DFT results

Formula & Space group & Theory & Longitudinal elastic wave velocity [km s⁻¹] & Transverse acoustic velocity [km s⁻¹] & Debye temp. [K] & experimental value \\
\hline
filled skutterudite EuOs4Sb12 & - & revPBE & 4.07 & 2.22 & 250 & Debye temperature 304 K (filled skutterudite, single crystal, calorimetric, with separate Einstein mode) \\
In3 Ru1 & P42/mnm & revPBE+D3 & 4.44 & 2.54 & 297 & Debye temperature 258 K (single crystal, calorimetric, specific heat) \\
1T-NiTe2 & - & OFR2 & 3.46 & 1.88 & 212 & - \\
corundum-type V2O3 & R-3c & RPBE & 8.01 & 4.34 & 662 & longitudinal speed of sound 7.517 km/s (α-Al2O3 type (trigonal), single crystal, 273 K, Hill average, ultrasonic pulse), transverse speed of sound 4.058 km/s (α-Al2O3 type (trigonal), single crystal, 273 K, Hill average, ultrasonic pulse), Debye temperature 625.2 K (α-Al2O3 type (trigonal), single crystal, 298 K, from elastic constants, from Hill average moduli, ultrasonic pulse) \\
Bi-I & - & vdW-DF3-opt2 & 2.41 & 1.29 & 125 & longitudinal speed of sound 2200 m/s (polycrystal), transverse speed of sound 1.1 km/s (polycrystal, 293 K), Debye temperature 116 K (298 K) \\
zincblende GaSb & - & PBEsol & 4.09 & 2.37 & 255 & longitudinal speed of sound 4.26 km/s (298 K), transverse speed of sound 2.52 km/s, Debye temperature 266.1 K (zincblende, from elastic constants, referred to 0 K) \\
chalcopyrite CuInSe2 & - & revPBE & 3.78 & 1.99 & 220 & longitudinal speed of sound 3.77 km/s (diamond-like, literature experiment), transverse speed of sound 1.982 km/s (polycrystal, 295 K, ultrasonic pulse-echo), Debye temperature 221.9 K (chalcopyrite) \\
B2 TlBr & - & LDA & 2.48 & 1.25 & 137 & longitudinal speed of sound 2.133 km/s (CsCl type, single crystal, 293 K, Hill average of single-crystal constants, ultrasonic pulse), transverse speed of sound 1.096 km/s (CsCl type, single crystal, 298 K, Hill average of single-crystal constants, ultrasonic pulse), Debye temperature 115 K (from elastic constants) \\
ThCr2Si2-type LaPd2As2 & - & optB88-vdW & 3.45 & 1.59 & 206 & Debye temperature 261 K (ThCr2Si2 type, collapsed tetragonal, calorimetric) \\
rocksalt EuTe & - & optB86b-vdW & 3.23 & 1.93 & 189 & Debye temperature 189 K (NaCl type, from elastic constants) \\
rock-salt AgBr & Fm-3m & OFR2 & 3.06 & 1.22 & 141 & longitudinal speed of sound 2.9 km/s, Debye temperature 140 K (calorimetric, fit at T near theta/2) \\
B6 La1 Ni12 & Cmc21 & LDA & 6.72 & 3.61 & 561 & - \\
fluorite-type LuH2 & - & vdW-DF2 & 4.25 & 2.53 & 371 & Debye temperature 361 K \\
Yb & Fm-3m & optB86b-vdW & 2.03 & 1.15 & 104 & Yb (fcc, Fm-3m): longitudinal speed of sound 1.82 km/s; Yb (α): Debye temperature 118 K (0 K, from elastic constants) \\
alpha-Ti & - & rVV10 & 6.25 & 3.21 & 413 & longitudinal speed of sound 6000 m/s (mean value), transverse speed of sound 3.12 km/s (commercially pure), Debye temperature 420 K (hcp, determined near 4 K) \\
Ag & Fm-3m & rVV10 & 3.60 & 1.64 & 206 & longitudinal speed of sound 3600 m/s, or 3.6 km/s (typical value), transverse speed of sound 1.61 km/s (isotropic), Debye temperature 216 K (single crystal, from elastic constants, from literature single-crystal elastic constants) \\